Simulation summary

With DFT-PBEsol, we obtain for a Sn-for-Sb substitution in Al₂AsSb (R3m, rhombohedral) (substitution level 1/7) a calculated electronic gap between occupied and empty levels of 0.000 eV.
Calculations on tungstic oxide (R3̄m, rhombohedral) with DFT-PBE yield a cell volume per atom of 14 Å3/atom. In experiments on WO3 (P21/c), the volume is 13.24 Å³/atom (diffraction).
With DFT-PBE, we obtain for the (100) surface of LiFeAs (P4/nmm) (5.7 Å film) a work function Φ of 4.0 eV.
With DFT-r2SCAN, we obtain for a neutral vacant Ni site in D019 ZrNi₃ (P6₃/mmc, hexagonal) (simulation box of 24 atoms) a mean radial shift ⟨Δr⟩ of the defect's first neighbours (negative if inward) of -0.006 Å and a largest displacement of a host atom of 0.084 Å.
Calculations on YVO4 (I41/amd) with PET-OMat-S+D3(BJ) (machine-learned potential) yield a cell volume per atom of 13 Å3/atom. Experimentally, it has a volume of 13.28 Å³/atom (diffraction).
With DFT-r2SCAN, we obtain for ZrSnO₄ (I4₁/a, tetragonal) (remark: doubtful: the cell and its end members may not have kept one structure) a mixing energy relative to ZrO₂ and SnO₂ in the P42/nmc structure of -20.60 meV per atom.
With HSE06@PBE, we obtain for a free-standing 2D crystal of SnPtS₄ (P2/m, monoclinic) (2-layer slab) a calculated minimum direct band gap of 2.184 eV.
With DFT-PBEsol, we obtain for DyMn₂Si₂ (I4/mmm, tetragonal) a cell volume per atom of 15 Å3/atom.
Calculations on caesium cadmium triiodide (Pm3̄m, cubic) with DFT-r2SCAN yield a cell volume per atom of 43 Å3/atom.
Calculations on SnPbSTe (R3m, rhombohedral) with DFT (LDA) yield a calculated largest eigenvalue gap in the neighborhood of the Fermi level of 0.302 eV and a calculated electronic gap between occupied and empty levels of 0.302 eV.
Calculations on a neutral Zr-on-Hf antisite in HfZr₂N₃ (P2₁/m, monoclinic) (simulation box of 24 atoms) with DFT-PBEsol yield a mean radial shift ⟨Δr⟩ of the defect's first neighbours (negative if inward) of 0.034 Å and a largest displacement of a host atom of 0.043 Å.
With vdW-DF-C09, we obtain for Si substituting for P in Ag5PS4Cl2 (Amm2) (1 in 4) (remark: doubtful: it includes the strain energy of another functional's geometry) a substitutional energy of -0.7 eV.
Calculations on the hafnium zirconate (110) surface (I4₁/a, tetragonal) (3.6 Å thin film) with HSE03 yield a calculated minimum direct band gap of 5.068 eV.
Calculations on the beta-germanium(IV) nitride (0001) surface (P6₃/m, hexagonal) (6.2 Å thin film) with PBE+D3 yield an E_vac − E_VBM of 6.2 eV.
With DFT-PBEsol, we obtain for Ta₂CAl (R3̄m, rhombohedral) an a-axis lattice constant of 3.079 Å, a cell parameter along the c axis of 21.10 Å, a mass per unit volume of 11.53 g cm⁻³, a mean nearest-neighbour (NN) spacing of 2.344 Å and a minimum atomic pair distance r_min of 2.158 Å. In the lab, Ta2CAl (P63/mmc) shows a density of 11.82 g/cm³ (theoretical density from lattice parameters).
With DFT-PBE, we obtain for CoRhAl₄ (R3̄m, rhombohedral) a formation energy from the elements of -0.5 eV/atom.
Calculations on HgZnSnSe₄ (I4̄, tetragonal) with GLLB-SC yield an effective mass of electrons of 0.13 m0.
Calculations on a N-for-C substitution (site 5 of 6) in TaSiC₂ (P3m1, trigonal) (substitution level 1/18) with DFT-PBE (remark: doubtful: it includes the strain energy of another functional's geometry) yield a substitutional energy of -1.8 eV.
With DFT-r2SCAN, we obtain for a neutral Sb vacancy in CuAu-ordered Ga2SbAs (P-4m2) (32-atom cell, from the pure elements) an E_f of 2.7 eV.
With PBE+D3(BJ), we obtain for K4NaCl5 (R-3m) a calculated largest eigenvalue gap in the neighborhood of the Fermi level of 4.952 eV and a calculated electronic gap between occupied and empty levels of 4.952 eV.
With PET-MAD-S 1.6 (machine-learned potential), we obtain for SiGe₄C₇ (Cm, monoclinic) a bulk elastic modulus of 121 GPa.
With DFT-PBE, we obtain for Pd₂GeSi (P4mm, tetragonal) a DOS near EF (about ±0.4 eV) of 0.248 states/eV per atom.
With DFT-PBEsol, we obtain for a Br-for-S substitution (site 1 of 2) in a sheet of Hf₃S₄Se₂ (12.5% Br-doped) a separation of the outermost nuclei along the surface normal of 3.254 Å, an average of the 3 shortest interatomic distances from the doping site of 2.789 Å and a relative change in area per atom of -0.440 %.
Calculations on La₄PN₃ (Pm3̄m, cubic) with PET-OMAD-S (machine-learned potential) yield a formation energy from the elements of -1.0 eV/atom.